First-principles data

Mn2CrO4 (C2/c) was studied in r2SCAN, at 300 K with vibrations, where its vibrationally corrected r²SCAN volume at room temperature equals 10.90 A^3/atom.
Within r2SCAN, at 300 K with vibrations, perovskite BaSnO3 is found to have a vibrationally corrected r²SCAN volume at room temperature of 14.27 A^3/atom. When it is measured, the volume is 13.87 Å³/atom (diffraction).
CrSi2-type NbGe2 was studied in r2SCAN, at 300 K with vibrations, where its vibrationally corrected r²SCAN volume at room temperature equals 16.33 A^3/atom.
Y2MoO6 (P212121) was studied in r2SCAN, at 300 K with vibrations, where its vibrationally corrected r²SCAN volume at room temperature equals 13.02 A^3/atom. Experimentally, Y2MoO6 (C2/c) has a volume of 12.70 Å³/atom (diffraction).